Simulation summary

## Cs$_{2}$HgTe (Fm-3m, cubic)
PBE+D3(BJ) results
remark: without LO-TO splitting
highest zone-center phonon: 73 cm-1

## ordered Zr$_{0.5}$Ti$_{0.5}$Si$_{2}$ (F222, orthorhombic), P = 2.5 GPa
GGA-PBE results
density of states within about 0.2 eV of the Fermi level: 0.358 states/eV per atom

## Cs2TiCl6 (Fm-3m), +2.25% shear strain between [110] and [001]
GGA-PBEsol results
energy relative to the unstrained cell: 0.351 meV/atom
shear stress: 0.170 GPa

## rock-salt TiN (Fm-3m), -3% biaxial strain in the (001) plane
revPBE results
density of states within about 0.2 eV of the Fermi level: 0.407 states/eV per atom
mean Fermi velocity: 7.196 10⁵ m/s
energy relative to the unstrained cell: 38.04 meV/atom
mean in-plane stress, positive in tension: -22.35 GPa

## ScAlN2 (P4/mmm)
GGA-PBE results
lowest optical phonon at the zone centre (negative if imaginary): 169.8 cm⁻¹

## RbLi2FeO3 (Cmcm)
PBE+U results
volume: 13.1 Å³/atom

## Pb$_{2}$ZrTiO$_{6}$ (P4mm, tetragonal), ε$_{biax}$ = -3% in the (100) plane
GLLB-SC results
hole mass (harmonic mean over directions): 0.603 m_e

## W$_{2}$MoSe$_{9}$ (P-3m1, trigonal)
PET-MAD-S 1.6 (machine-learned potential) results
lowest optical phonon at the zone centre (negative if imaginary): -61.52 cm⁻¹

## ordered Mg$_{0.5}$Zn$_{0.5}$O (P3m1, trigonal)
MACE-MPA-0 (machine-learned potential) results
formation energy: -2.17 eV/atom

## PrYAl4 (F-43m)
GGA-PBE results
density of states within about 0.2 eV of the Fermi level: 1.712 states/eV per atom
spin polarisation near the Fermi level: 61.31 %
largest spin moment on one atom: 2.031 μB

## hexagonal CdTe, ε$_{biax}$ = -2% in the (0001) plane
GGA-PBE results
volume: 35.4 Å³/atom
lab value: unstrained CdTe (F-43m): volume 34.01 Å³/atom (diffraction)

## ordered W$_{0.5}$Mo$_{0.5}$O$_{3}$ (Cmm2, orthorhombic), under uniaxial strain of +2% in the [100] direction, other dimensions fixed
vdW-DF-C09 results
remark: doubtful
electron effective mass: 0.45 m_e